First-principles data

Formula  Space group  System  Method  Remark  Result  expt.
L10 NiPt  -  spins antiparallel between neighbouring (110) planes  DFT (PBEsol)  -  D(E) averaged from about 0.4 eV below to about 0.4 eV above E_F 1.727 states/eV per atom; maximum atom-resolved spin moment 0.000 Bohr magnetons; energy with respect to the ferromagnetically initialized state 13.99 meV per Ni atom  Ni0.5Pt0.5 (alloy, Fm-3m): ordered moment 0.28 μB (for Ni, magnetic diffuse neutron scattering)
WNb3Se7Te  P3m1  +1.5% biaxial strain in the (0001) plane  PBE+D3(BJ)  doubtful  D(E) averaged from about 0.4 eV below to about 0.4 eV above E_F 0.589 states/eV per atom  -
Ni2In-type MnPtGa  -  spins antiparallel between neighbouring (0001) planes  DFT (PBE)  -  D(E) averaged from about 0.4 eV below to about 0.4 eV above E_F 0.537 states/eV per atom; maximum atom-resolved spin moment 3.528 Bohr magnetons; E − E_FM (FM-initialized reference) -25.77 meV per Mn atom  -
tetragonal Hf₃NbO₈ (hafnium niobium oxide)  P4̄m2, tetragonal  -  DFT (LDA)  doubtful  D(E) averaged from about 0.4 eV below to about 0.4 eV above E_F 0.262 states/eV per atom  -
monoclinic Ti₅HfCN₅  Cm, monoclinic  -  DFT (PBE)  -  D(E) averaged from about 0.4 eV below to about 0.4 eV above E_F 0.365 states/eV per atom  -
monoclinic RuCo₂NiSi₈ (ruthenium cobalt nickel silicide)  C2/m, monoclinic  biaxial ε_∥ = +1%, (100) plane  DFT (r2SCAN)  -  D(E) averaged from about 0.4 eV below to about 0.4 eV above E_F 0.338 states/eV per atom; E_strain 2.382 meV atom⁻¹; mean biaxial stress (tension positive) 3.057 GPa  -
Ga2SbI  P3m1  -  rev-vdW-DF2  doubtful  D(E) averaged from about 0.4 eV below to about 0.4 eV above E_F 0.276 states/eV per atom  -
L10 PtFe  -  -  DFT (PBEsol)  not the ground state  D(E) averaged from about 0.4 eV below to about 0.4 eV above E_F 1.072 states/eV per atom; maximum atom-resolved spin moment 2.818 Bohr magnetons  ordered moment 2.8 μB (for Fe, by neutron diffraction, on a bulk sample)
NbW2Mo3C6  P3m1  +3% uniaxial strain along [11-20]  DFT (PBE)  -  D(E) averaged from about 0.4 eV below to about 0.4 eV above E_F 0.296 states/eV per atom; E_strain 12.97 meV atom⁻¹; σ (uniaxial, tension positive) 13.30 GPa  -
monoclinic TiTaSi₄ (titanium tantalum silicide)  C2/m, monoclinic  -  WC  -  D(E) averaged from about 0.4 eV below to about 0.4 eV above E_F 0.407 states/eV per atom  -
Y2Bi2PCl  P3m1  -  r2SCAN+D3(BJ)  -  D(E) averaged from about 0.4 eV below to about 0.4 eV above E_F 0.627 states/eV per atom  -
monoclinic Li₃V₂SbO₆  C2/m, monoclinic  -  DFT (r2SCAN)  doubtful  D(E) averaged from about 0.4 eV below to about 0.4 eV above E_F 0.310 states/eV per atom; spin polarisation in the vicinity of the Fermi level 100 %  -
tetragonal Ba₃ZrTi₂Se₉ (barium zirconium titanium selenide)  P4mm, tetragonal  biaxial ε_∥ = -2.4%, (100) plane  DFT (r2SCAN)  -  D(E) averaged from about 0.4 eV below to about 0.4 eV above E_F 0.188 states/eV per atom  -
Hf6CN5  P-3m1  +1% uniaxial strain along [1-100]  DFT (LDA)  -  D(E) averaged from about 0.4 eV below to about 0.4 eV above E_F 0.276 states/eV per atom  -
monoclinic TiVO₄ (titanium vanadium oxide)  P2₁/c, monoclinic  biaxial ε_∥ = -1.5%, (001) plane  DFT (r2SCAN)  -  D(E) averaged from about 0.4 eV below to about 0.4 eV above E_F 0.211 states/eV per atom; spin polarisation in the vicinity of the Fermi level 99.82 %; maximum atom-resolved spin moment 0.996 Bohr magnetons; E_strain 6.530 meV atom⁻¹; mean biaxial stress (tension positive) -6.628 GPa  -
orthorhombic WHfSe₄ (tungsten hafnium selenide)  Pmn2₁, orthorhombic  -  rev-vdW-DF2  -  D(E) averaged from about 0.4 eV below to about 0.4 eV above E_F 0.523 states/eV per atom  -
Pb3HfNb2O9  Cmmm  -  DFT (r2SCAN)  -  D(E) averaged from about 0.4 eV below to about 0.4 eV above E_F 0.310 states/eV per atom  -
Ca3Cu2O4Cl2  I4/mmm  -1% biaxial strain in the (001) plane  TPSS  doubtful  D(E) averaged from about 0.4 eV below to about 0.4 eV above E_F 0.140 states/eV per atom  -
orthorhombic NaBiSTe  Pmm2, orthorhombic  -  DFT (PBE)  -  D(E) averaged from about 0.4 eV below to about 0.4 eV above E_F 0.203 states/eV per atom  -
NbW3Te8  Pm  -  DFT (LDA)  -  D(E) averaged from about 0.4 eV below to about 0.4 eV above E_F 0.357 states/eV per atom  -
monoclinic TiPd₂NiSi₄ (titanium palladium nickel silicide)  Pm, monoclinic  -  DFT (PBEsol)  -  D(E) averaged from about 0.4 eV below to about 0.4 eV above E_F 0.440 states/eV per atom  -
SnZrNb2S8  P3m1  +1.6% biaxial strain in the (0001) plane, other dimensions held  GFN1-xTB (tight binding)  doubtful: it relaxed to a cell whose proportions differ from the given one's by over 8%  D(E) averaged from about 0.4 eV below to about 0.4 eV above E_F 0.754 states/eV per atom; E_strain 4.030 meV atom⁻¹; mean biaxial stress (tension positive) 1.894 GPa  -
LiMn4O8  R-3m  -  DFT (PBEsol)  doubtful  D(E) averaged from about 0.4 eV below to about 0.4 eV above E_F 0.308 states/eV per atom; spin polarisation in the vicinity of the Fermi level -99.21 %  -
orthorhombic Hf₂TaGeO₈  Pmm2, orthorhombic  at p = 6 GPa  MS2  -  D(E) averaged from about 0.4 eV below to about 0.4 eV above E_F 0.175 states/eV per atom  -